We ran PET-OMat-S (machine-learned potential) on tetragonal Fe1 Mn4 Ni4 Pt1 (P4mm, #99) ((001) biaxial strain, ε = +1.6%) (remark: doubtful: it relaxed to a cell whose proportions differ from the given one's by over 8%) and found that its energy relative to the unstrained cell is 0.322 meV/atom and its mean in-plane stress, positive in tension is 0.323 GPa.
When C6H4BrNO (P21) is calculated with r2SCAN+D3(BJ) (remark: doubtful), the hole mass (harmonic mean over directions) is 3.588 m_e.
When SbAs3Se6 (P21/m) (+1.6% uniaxial strain along [100]) is calculated with HSE06+D3, the volume is 25 Å³ per atom.
When monoclinic ordered InGaS0.5Te2.5 (Cm, #8) is calculated with PBEsol, the volume is 31 Å³ per atom.
When CoSn (Pm-3m) (on the lattice of CoAl) is calculated with LDA, the elastic constant C44 is 193.1 GPa, the Poisson's ratio (Hill average) is 0.390, the longitudinal speed of sound in a polycrystal is 7.056 km/s, the transverse speed of sound in a polycrystal is 2.992 km/s and the elastic Debye temperature is 455.0 K.
When monoclinic SnSe (tin(II) selenide) (P21/m, #11) (-3% [100] uniaxial strain, lateral dimensions fixed) is calculated with vdW-DF-C09 (remark: doubtful: the gap is so narrow that the bands may be inverted), the mean electron effective mass is 0.19 electron masses.
When trigonal Al4 As1 Ga2 P5 (P3m1, #156) ((0001) biaxial strain, ε = -4.5%) is calculated with HSE06, the calculated band gap is 1.4 eV.
When orthorhombic ordered Cu2HgSn0.5Ge0.5Se4 (Amm2, #38) (applied [010]–[100] shear of +1.5%) is calculated with PBEsol, the energy relative to the unstrained cell is 0.191 meV/atom and the shear stress is 0.185 GPa.
When hexagonal Cu6 In1 Sn1 (P-6m2, #187) is calculated with PBEsol, the reflectance at 589 nm is 62.54 %, the refractive index at 589 nm is 2.316, the extinction coefficient at 589 nm is 3.706, the refractive index at 193 nm is 1.149 and the extinction coefficient at 193 nm is 1.973.
When RuCo2Ni (Cm) (+3% biaxial strain in the (010) plane) is calculated with PBEsol, the density of states within about 0.2 eV of the Fermi level is 1.437 states/eV per atom, the mean Fermi velocity is 2.467 10⁵ m/s, the spin polarisation near the Fermi level is -16.42 %, the largest spin moment on one atom is 1.530 μB and the mean in-plane stress, positive in tension is 11.98 GPa.
We ran rev-vdW-DF2 on trigonal Fe1 Mg1 Se1 (P-3m1, #164) and found that its formation energy is -0.3 eV per atom.
When tetragonal Cs1 Ge1 N1 (P4/nmm, #129) is calculated with WC, the hole mass (harmonic mean over directions) is 2.218 m_e.
When orthorhombic ordered In0.25Ga0.5Al0.25Sb (Aem2, #39) is calculated with LDA, the formation energy is -0.1 eV per atom.
We ran PET-OMat-S (machine-learned potential) on orthorhombic Pb1 S1 Se1 Sn1 (Pmmn, #59) and found that its lowest optical phonon at the zone centre (negative if imaginary) is -87.36 cm⁻¹.
We ran r2SCAN on ReAu3Cu (C2/c) (-3% biaxial strain in the (100) plane) (remark: doubtful: the cells may differ in a second way, such as a distortion that only some of them made, so their differences needn't come from the stated change) and found that its net magnetic moment is 0.4 μB per atom.
When orthorhombic Mn1 Pd5 (Cmmm, #65) is calculated with PBEsol, the formation energy is -0.1 eV per atom.
We ran rVV10 on fcc argon (2 GPa) and found that its calculated smallest direct gap is 8.654 eV. Measurements on Ar (Fm-3m) at ambient pressure find a band gap of 14.2 eV (exciton series limit in absorption and reflection).
We ran HSE06+D3 on ZrSn2PtSe8 (P2/m) (at 4 GPa) and found that its volume is 23 Å³ per atom.
When monoclinic ordered Sn3.5Ge2.5C (Cm, #8) is calculated with PBEsol, the calculated band gap is 0.0 eV.
When YSbCu2Te4 (P2/m) is calculated with PBEsol, the onset of strong absorption (10 per μm) is 1.537 eV, the reflectance at 589 nm is 55.09 %, the refractive index at 589 nm is 5.294, the extinction coefficient at 589 nm is 2.745, the refractive index at 193 nm is 1.318 and the extinction coefficient at 193 nm is 1.991.
We ran N12 on Mo3Co3Cu (R3m) (at 8 GPa) and found that its net magnetic moment is 0.2 μB per atom.
When orthorhombic Al2 Ir1 Rh3 W2 (Cmcm, #63) is calculated with HSE06 (remark: doubtful: it includes the strain energy of another functional's geometry), the formation energy is -0.8 eV per atom.
When trigonal Hf1 Te6 Ti2 (P-31m, #162) (under biaxial strain of +2.4% in the (0001) plane, other dimensions fixed) is calculated with rev-vdW-DF2, the energy relative to the unstrained cell is 8.775 meV/atom and the mean in-plane stress, positive in tension is 2.183 GPa.
We ran PBEsol on Cr2Ru3Ga (P4/mmm) (remark: without LO-TO splitting) and found that its highest zone-center phonon frequency is 291 cm⁻¹.